First-principles data

1. monoclinic LiLa<sub>2</sub>RuO<sub>6</sub> in P2<sub>1</sub>/c, #14: TPSS m<sub>e</sub>* 1.49 m₀
2. c-indium oxide, -1% biaxial strain in the (001) plane: PET-OMAD-S (machine-learned potential) volume per atom 13.0 Å³/atom; vs lab value: unstrained In2O3 (Ia-3): volume 12.94 Å³/atom (diffraction)
3. trigonal ordered Sc<sub>0.5</sub>In<sub>0.5</sub>N in P-3m1, #164: DFT (PBE) frequency of the lowest Γ-point optical mode (negative values denote imaginary frequencies) 73.19 cm^-1
4. TiCoCu2 in Pmmm, +1.5% uniaxial strain along [100], other dimensions held: DFT (PBE) total magnetic moment per atom 0.09 μ_B/atom
5. Al<sub>3</sub>Se<sub>2</sub>S, ultrathin sheet: r2SCAN meta-GGA (remark: doubtful) harmonic mean of the directional hole effective masses 2.968 m₀
6. CaF2-type cobalt disilicide: r2SCAN meta-GGA N(E) within ~0.2 eV of E<sub>F</sub> 0.322 states/eV per atom, Fermi velocity averaged over the Fermi surface 7.920 10⁵ m/s
7. rhombohedral Co<sub>2</sub>Te<sub>3</sub> in R-3, #148: MACE-MPA-0 (machine-learned potential) second-order elastic constant C<sub>44</sub> 36.20 GPa, Poisson's ratio (Voigt–Reuss–Hill average) 0.281, longitudinal sound speed in the polycrystalline material 3.891 km s⁻¹, v<sub>t</sub> (polycrystal) 2.148 km s⁻¹, elastic-constant Debye temperature T<sub>D</sub> 258.5 K
8. hexagonal TaWS<sub>4</sub> in P-6m2, #187: MACE-MPA-0 (machine-learned potential) (remark: doubtful: it includes the strain energy of another functional's geometry) formation energy -0.90 eV per atom
9. monoclinic Al<sub>3</sub>Ga<sub>3</sub>As<sub>4</sub>P<sub>2</sub> in Cm, #8: PET-OMAD-S+D3(BJ) (machine-learned potential) frequency of the lowest Γ-point optical mode (negative values denote imaginary frequencies) 58.23 cm^-1
10. B1 indium phosphide: DFT-LDA volume per atom 20.2 Å³/atom; vs lab value: InP (F-43m): volume 25.41 Å³/atom (diffraction)
11. HfZrO4 in Pmn21, at 2 GPa: DFT (PBEsol) computed electronic band gap 3.71 eV
12. trigonal TiSnS<sub>3</sub>Se in P3m1, #156, +2.4% biaxial strain in the (0001) plane: rev-vdW-DF2 (remark: doubtful: the gap is so narrow that the bands may be crossed or inverted) computed electronic band gap 0.14 eV